Simulation summary

According to HSE06@PBE, 2H-Se2W (+1% strain applied along the [1-100] axis) has a calculated bandgap energy of 1.3 eV. As measured, Se2W (P63/mmc) has a band gap of 1.2 eV (n-type).
At the PBE+D3(BJ) level, antifluorite Na2Te shows a calculated Eg^dir of 2.156 eV.
At the PET-MAD-S 1.6 (machine-learned potential) level, Cr3B4 [Immm] (+1% biaxial strain in the (001) plane) shows an E_strain of 2.809 meV/atom and an avg. in-plane stress (+ = tension) of 5.720 GPa.
At the PBEsol level, O7Sb2Sn2 [Fd-3m] (remark: without LO-TO splitting) shows a top zone-centre optical mode of 703 cm⁻¹.
At the PBEsol level, wurtzite BP [P63mc] shows a mean atomic volume of 12 Å³ per atom. In experiments on BP (F-43m), the volume is 11.77 Å³/atom (diffraction).
According to PBE+D3, AlInGa2S6 (aluminum indium gallium sulfide) [R3] (uniaxial strain ∥ [11-20]: +3%, transverse dimensions constant) has an E_strain of 7.185 meV/atom and a stress along the uniaxial loading direction (positive for tension) of 3.826 GPa.
At the LDA level, LaLuO3 [R-3c] shows a formation energy per atom of -3.8 eV atom⁻¹.
At the PBEsol level, the Fe-Mn-Pt-Ni compound FeMnPtNi [Pmmm] shows a net magnetic moment μ of 0.0 μ_B/atom.